crystal & space group & system & functional & remark & result & lab value \\
\hline
cubic Pb$_{2}$ZrNbO$_{6}$ & Fm$\bar{3}$m & +2.25% shear strain between [110] and [001] & AM05 & - & average DOS within approximately ±0.2 eV of the Fermi level 0.355 states/eV per atom & - \\
hexagonal HfNbN$_{2}$ & P$\bar{6}$m2 & - & DFT-PBEsol & - & average DOS within approximately ±0.2 eV of the Fermi level 0.337 states/eV per atom; mean Fermi velocity ⟨v$_{F}$⟩ 4.705 10⁵ m/s; polycrystalline shear modulus in the Voigt-Reuss-Hill approximation 174.5 GPa; isotropic Young's modulus in the Voigt–Reuss–Hill (VRH) scheme 439.8 GPa; elastic stiffness c11 559.1 GPa; elastic stiffness c12 190.1 GPa & - \\
trigonal ordered Hf$_{1.5}$Zr$_{1.5}$C$_{2}$ & P3m1 & on the lattice of Hf3Ti3C4 & r²SCAN+rVV10 & - & average DOS within approximately ±0.2 eV of the Fermi level 0.180 states/eV per atom & - \\
hexagonal La$_{2}$Sn & P6$_{3}$/mmc & on the lattice of La2Pb & DFT-PBE & - & average DOS within approximately ±0.2 eV of the Fermi level 1.796 states/eV per atom & - \\
orthorhombic HfMoN$_{2}$ & Imm2 & -1.5% uniaxial strain along [100], other dimensions held & DFT-PBE & - & average DOS within approximately ±0.2 eV of the Fermi level 0.358 states/eV per atom; ΔE vs. the undeformed cell 4.040 meV atom⁻¹; uniaxial stress σ (positive in tension) -7.350 GPa & - \\
TaMoS4 & P-6m2 & +2.4% biaxial strain in the (0001) plane & DFT-r2SCAN & - & average DOS within approximately ±0.2 eV of the Fermi level 0.394 states/eV per atom & - \\
PbGeS$_{2}$Se$_{2}$ & - & 2D form, +0.8% biaxial strain in its plane & DFT (LDA) & - & average DOS within approximately ±0.2 eV of the Fermi level 0.271 states/eV per atom; ΔE vs. the undeformed cell 1.399 meV atom⁻¹; mean in-plane stress (σ$_{xx}$ + σ$_{yy}$)/2 (negative in compression) 0.734 N/m & - \\
SnAl2 & Immm & - & r²SCAN+D3(BJ) & - & average DOS within approximately ±0.2 eV of the Fermi level 0.421 states/eV per atom; mean Fermi velocity ⟨v$_{F}$⟩ 14.83 10⁵ m/s & - \\
cubic Mg$_{3}$Tm & Pm$\bar{3}$m & - & r²SCAN+rVV10 & - & average DOS within approximately ±0.2 eV of the Fermi level 2.596 states/eV per atom; mean Fermi velocity ⟨v$_{F}$⟩ 1.846 10⁵ m/s; spin polarization near the Fermi level -73.39 %; largest on-site spin moment 1.537 μ_B & - \\
In2Al3N2As3 & R3m & at 2 GPa & DFT-PBEsol & - & average DOS within approximately ±0.2 eV of the Fermi level 0.077 states/eV per atom & - \\
tetragonal VO$_{2}$ (vanadium dioxide) & I4$_{1}$/amd & at 3 GPa & DFT-PBE & - & average DOS within approximately ±0.2 eV of the Fermi level 0.637 states/eV per atom; spin polarization near the Fermi level 97.92 %; largest on-site spin moment 1.073 μ_B & - \\
trigonal HfVPtTe$_{6}$ & P3m1 & +0.75% biaxial strain in the (0001) plane & PBE+D3(BJ) & - & average DOS within approximately ±0.2 eV of the Fermi level 0.512 states/eV per atom; spin polarization near the Fermi level 52.04 %; largest on-site spin moment 1.681 μ_B; ΔE vs. the undeformed cell 0.985 meV atom⁻¹; average of the two in-plane principal stresses (tension taken as positive) 0.800 GPa & - \\
tetragonal PdNi$_{3}$ & P4/mmm & -3.6% uniaxial strain along [110] & DFT-r2SCAN & - & average DOS within approximately ±0.2 eV of the Fermi level 1.346 states/eV per atom; spin polarization near the Fermi level -75.88 %; largest on-site spin moment 0.883 μ_B & - \\
orthorhombic ZrTa$_{3}$Si$_{4}$ & Pmm2 & - & DFT (LDA) & - & average DOS within approximately ±0.2 eV of the Fermi level 0.477 states/eV per atom & - \\
cubic IrSn$_{2}$ & Fm$\bar{3}$m & - & rev-vdW-DF2 & - & average DOS within approximately ±0.2 eV of the Fermi level 0.488 states/eV per atom; mean Fermi velocity ⟨v$_{F}$⟩ 6.892 10⁵ m/s & - \\
cubic Rb₂AgMnF₆ & Fm3̄m, cubic & +1.6% uniaxial strain along [111] & vdW-DF-cx & - & average DOS within approximately ±0.2 eV of the Fermi level 0.221 states/eV per atom; spin polarization near the Fermi level 100 %; largest on-site spin moment 3.662 μ_B & - \\
hexagonal NbP (niobium phosphide) & P$\bar{6}$m2 & -0.75% biaxial strain in the (10-10) plane & DFT-r2SCAN & - & average DOS within approximately ±0.2 eV of the Fermi level 0.247 states/eV per atom; mean Fermi velocity ⟨v$_{F}$⟩ 3.415 10⁵ m/s; ΔE vs. the undeformed cell 2.334 meV atom⁻¹; average of the two in-plane principal stresses (tension taken as positive) -2.882 GPa & - \\
Ni (nickel) & - & - & DFT-r2SCAN & - & average DOS within approximately ±0.2 eV of the Fermi level 1.264 states/eV per atom; mean Fermi velocity ⟨v$_{F}$⟩ 3.462 10⁵ m/s; spin polarization near the Fermi level -77.62 %; largest on-site spin moment 0.759 μ_B & ordered moment = 0.62 μB (for Ni, neutron scattering) \\
B2 ScRu & Pm-3m & -1.2% uniaxial strain along [001] & WC & - & average DOS within approximately ±0.2 eV of the Fermi level 0.962 states/eV per atom; mean Fermi velocity ⟨v$_{F}$⟩ 4.976 10⁵ m/s & - \\
CoAuCu2Sn4 & P3m1 & - & DFT-PBEsol & - & average DOS within approximately ±0.2 eV of the Fermi level 0.442 states/eV per atom & - \\
tetragonal Sr$_{2}$CuCoO$_{6}$ & P4/mmm & - & DFT-PBE & - & average DOS within approximately ±0.2 eV of the Fermi level 0.624 states/eV per atom; spin polarization near the Fermi level -61.29 %; largest on-site spin moment 1.900 μ_B & - \\
orthorhombic In$_{2}$AlAsSb$_{2}$ & F222 & +3% biaxial strain in the (001) plane, other dimensions held & DFT-PBEsol & - & average DOS within approximately ±0.2 eV of the Fermi level 0.426 states/eV per atom; ΔE vs. the undeformed cell 17.88 meV atom⁻¹; average of the two in-plane principal stresses (tension taken as positive) 3.710 GPa & - \\
orthorhombic ordered Ta$_{0.5}$Nb$_{0.5}$Mo & Cmm2 & - & DFT-PBE & - & average DOS within approximately ±0.2 eV of the Fermi level 0.644 states/eV per atom; mean Fermi velocity ⟨v$_{F}$⟩ 6.140 10⁵ m/s & - \\
trigonal Au$_{2}$Ge$_{2}$Te$_{5}$ & P$\bar{3}$m1 & - & PBE+SOC & doubtful & average DOS within approximately ±0.2 eV of the Fermi level 0.442 states/eV per atom & - \\